Calculations on pyrite-type OsS2 (space group Pa-3) with PET-MAD (a learned potential that was trained on r2SCAN), at its own relaxed structure and not DFT's yield an average volume per atom of 15.0 Å3/atom. Experimentally, OsS2 (Pa-3) has a volume of 14.79 Å³/atom (diffraction).
With SCAN, we obtain for cubic perovskite Cl3MnTl (space group Pm-3m) a calculated VBM–CBM gap of 3.56 eV.
Calculations on C15 ScAl2 (space group Fd-3m) with PBE yield a unit-cell edge length a of 7.587 Å. Measurements on it find a = 7.58 Å (powder XRD).
Calculations on Pd3Si (space group Pnma) with BEEF-vdW yield a ΔEf of -0.57 eV/atom. Measurements on it find a formation enthalpy of -253 kJ/mol (298 K).
Calculations on Cs2MgSe8Sn3 (space group P2_12_12_1) with PBE0 yield a calculated VBM–CBM gap of 3.16 eV. In experiments on it, the band gap is 1.92 eV (orthorhombic).
Calculations on O5Sb2 (space group C2/c) with rev-vdW-DF2 yield an average volume per atom of 11.8 Å3/atom. Experimentally, it has a volume of 11.37 Å³/atom (diffraction).
Calculations on cubic perovskite KO3Ta with PBE0 yield a Debye temperature θD of 625 K. As measured, it has a Debye temperature of 594 K (cubic perovskite, from elastic constants).
Calculations on hcp Ho with AM05 yield an isotropic shear modulus of 28.2 GPa, a polycrystalline Young's modulus E of 69.5 GPa, a Poisson's ratio (polycrystalline average) of 0.231, an elastic tensor component C11 of 76.8 GPa, an elastic tensor component C12 of 20.5 GPa and an elastic tensor component C13 of 25.9 GPa. In experiments on it, the shear modulus is 26.3 GPa (hcp, 300 K), the Young's modulus is 67.1 GPa (hexagonal, 298 K), the Poisson's ratio is 0.237 (hcp), the C11 is 76.5 GPa (295 K, measured values compiled by Hearmon), the C12 is 25.6 GPa (hexagonal, single crystal, 298 K) and the C13 is 21 GPa (295 K, measured values compiled by Hearmon).
Calculations on orthorhombic GeS (space group Pnma) (on the r2SCAN+rVV10 structure) with LC-ωPBE yield a calculated smallest direct band-gap energy Eg,dir of 5.97 eV. When it is measured, the smallest direct gap is 1.6 eV (single crystal, room-temperature absorption).
Calculations on Cr2Se4Zn (space group Fd-3m) with BLYP yield a unit-cell edge length a of 10.801 Å. Measurements on it find a = 10.497 Å (spinel).
With LAK, we obtain for Bi4Si3O12 (space group I-43d) a ΔEf of -2.19 eV/atom.
Calculations on AlClO (space group Pmmn) with HSE06 yield a calculated smallest direct band-gap energy Eg,dir of 7.47 eV.
Calculations on B2 BrCs with BLYP yield an elastic tensor component C33 of 23.7 GPa, an elastic tensor component C44 of 2.4 GPa and an elastic tensor component C66 of 2.4 GPa. As measured, BrCs (Pm-3m) has a C44 of 7.5 GPa (single crystal, 293 K, ultrasonic).
Calculations on B2 AlIr with HSE06 yield a unit-cell edge length a of 2.983 Å. When it is measured, a = 2.988 Å (B2, Ir-rich, nominal 49 at.% Al, ingot alloy, XRD).
With HSEsol, we obtain for V2C (space group Pbcn) a ΔEf of -0.65 eV/atom. When V2C (phase not stated) is measured, the formation enthalpy is -147.4 kJ/mol.
Calculations on Ba3InS4Cl (space group I4/mcm) with revTPSS yield a unit-cell edge length a of 8.361 Å and a c of 14.461 Å. Measurements on Ba3InS4Cl (I4/mcm) find a = 8.361, c = 14.381 Å (296 K, diffraction).